Calculated properties

Cu4PbSiS4Se2 [Cm, No. 8], -1.2% (001) biaxial strain / LDA / density of states within about 0.4 eV of the Fermi level: 0.331 states/eV per atom
MnFe3 [P63/mmc] / AM05 / density of states within about 0.2 eV of the Fermi level: 1.180 states/eV per atom / largest spin moment on one atom: 0.000 μB
PbCa3O4 [Pm-3m] / PBEsol+D3 / formation energy: -2.7 eV per atom
Ni6CuGe [P-6m2, No. 187], uniaxially strained by +2% along [1-100] / N12 / magnetic moment: 0.1 μB per atom
C8H8Br4 [P21/c, No. 14], +0.75% (001) biaxial strain / r²SCAN+D4+SOC / calculated band gap: 3.6 eV
FeNi7B4 [Cmm2, No. 35] / OFR2 / magnetic moment: 0.2 μB per atom
Ru3Co2Rh3 [Pmm2, No. 25], at a pressure of 2.5 GPa / BEEF-vdW / magnetic moment: 0.4 μB per atom
δ-MoN [P63mc] / PET-MAD-S 1.6 (machine-learned potential) / volume: 10 Å³ per atom; vs lab value: volume 10.01 Å³/atom (diffraction)
In5Ga3Bi8 [C2/m, No. 12] / SevenNet-l3i5 (machine-learned potential) / formation energy: 0.1 eV per atom
SrCa2MoN4 [Pmn21, No. 31] / r2SCAN / calculated smallest direct gap: 3.029 eV
Pd5As [C2/m, No. 12] / PBEsol / formation energy: -0.3 eV per atom
B2PAs [R3m, No. 160], +2.4% biaxial (10-10) strain at constant perpendicular cell length / MACE-MPA-0 (machine-learned potential) / energy relative to the unstrained cell: 17.76 meV/atom / mean in-plane stress, positive in tension: 8.604 GPa